According to r²SCAN, monoclinic C₄H₇I₂NS₂ [Cc, monoclinic] (+0.8% [010] uniaxial strain) has a volume of 16.0 Å³/atom. Experimentally, unstrained C4H7I2NS2 (Cc) has a volume of 15.58 Å³/atom (293 K, diffraction).

According to HSE06, orthorhombic CsMg₂Pb₂As₃ [Pmmm, orthorhombic] (fixed CsMg₂Cd₂As₃ cell) has a density of states within about 0.2 eV of the Fermi level of 0.118 states/eV per atom.

At the PBEsol level, rhombohedral Ti₄MoC₂N₃ [R3m, rhombohedral] shows a density of 6.083 g/cm³, a mean distance to the nearest neighbour of 2.108 Å, a lattice constant a of 3.003 Å, a lattice constant c of 37.06 Å and a mean distance from the Mo site to its 6 nearest neighbours of 2.163 Å.

At the r²SCAN level, monoclinic Li₂SnGeS₄ [Cm, monoclinic] (ε_biax = -1.5% in the (100) plane, all other strains zero) (remark: doubtful) shows a mean electron effective mass of 0.52 m_e.

At the HSE06 level, tetragonal Ti₄ZrFe₅ [P4/mmm, tetragonal] (at p = 6 GPa) shows a volume of 12.9 Å³/atom.

At the SOGGA level, PtS [F-43m] shows a volume of 18.8 Å³/atom. Experimentally, PtS (P42/mmc) has a volume of 18.36 Å³/atom (diffraction).

At the rSCAN level, orthorhombic Co₃Pt₂PdNi₂ [Pmmm, orthorhombic] (-1.2% [001] uniaxial strain) shows a density of states within about 0.2 eV of the Fermi level of 0.819 states/eV per atom, a spin polarisation near the Fermi level of -63.06 % and a largest spin moment on one atom of 2.113 μB.

According to vdW-DF2, ZrRuCoMg [F-43m] has a calculated band gap of 0.00 eV.

According to r2SCAN+rVV10, monoclinic FeGeO₂ [Cm, monoclinic] has a mean distance from the Fe site to its 4 nearest neighbours of 2.053 Å.

According to PBEsol, triclinic Cu₄Hg₂SiGeS₄Se₄ [P1, triclinic] (at p = 8 GPa) has a hole mass (harmonic mean over directions) of 0.360 m_e.

According to r²SCAN, MnGa2SbO8 [Cmmm] has a density of states within about 0.4 eV of the Fermi level of 0.264 states/eV per atom, a spin polarisation near the Fermi level of 73.74 % and a largest spin moment on one atom of 2.432 μB.

According to r2SCAN+rVV10, rhombohedral GeSiC₃ [R3m, rhombohedral] has a volume of 10.5 Å³/atom.

According to SCAN, β-tin monosulfide [Cmcm, orthorhombic] (+1.6% [010] uniaxial strain) has a median energy of the optical transitions of 2.831 eV.

At the PBEsol level, Ru5Cu2Ni [R-3m] shows a volume of 12.7 Å³/atom.

At the MACE-MPA-0 (machine-learned potential) level, FePdNi4 [C2/m] shows a formation energy of -0.03 eV/atom.

At the r²SCAN level, trigonal VTi₂SiC₄ [P3m1, trigonal] shows a density of 3.868 g/cm³, a mean distance to the nearest neighbour of 1.944 Å, a lattice constant a of 3.240 Å, a lattice constant c of 10.52 Å and a mean distance from the V site to its 4 nearest neighbours of 1.961 Å.

According to HLE17, trigonal HfZrSi₂C₄ [P3m1, trigonal] ((0001)-plane biaxial strain: +4.5%) has an onset of strong absorption (10 per μm) of 1.649 eV, a reflectance at 589 nm of 31.31 %, a refractive index at 589 nm of 3.174, an extinction coefficient at 589 nm of 1.030, a refractive index at 193 nm of 2.000 and an extinction coefficient at 193 nm of 2.222.

According to r²SCAN, trigonal Ta₃TiC₂Pb₂ [P3m1, trigonal] has a formation energy of -0.38 eV/atom.

According to r²SCAN, monoclinic sodium bismuth sulfide [Cm, monoclinic] (remark: doubtful) has a hole mass (harmonic mean over directions) of 1.003 m_e.

At the HSE06 level, triclinic CrWO₄ [P1̄, triclinic] shows a net magnetic moment of 0.50 μB/atom.

According to PET-OMAD-S (machine-learned potential), tetragonal Sc₄Sb₂PTe [P4/mmm, tetragonal] has a shear modulus (Hill average) of 45.04 GPa, a Young's modulus (Hill average) of 113.3 GPa, an elastic constant C11 of 191.6 GPa, an elastic constant C12 of 19.78 GPa, an elastic constant C13 of 21.31 GPa and an elastic constant C33 of 192.5 GPa.

According to PBEsol+D3(BJ), trigonal GaBiSe₂Te [P3m1, trigonal] ((0001)-plane biaxial strain: +1.6%) has a calculated band gap of 0.00 eV.

At the PBEsol level, rhombohedral Co₂FeNiS₆ [R3, rhombohedral] (+1.5% [0001] uniaxial strain) shows a density of states within about 0.2 eV of the Fermi level of 0.434 states/eV per atom, an energy relative to the unstrained cell of 1.009 meV/atom and a uniaxial stress, positive in tension of 1.750 GPa.

According to rev-vdW-DF2, tetragonal oxygen [P4₂/mnm, tetragonal] has a net magnetic moment of 1.00 μB/atom.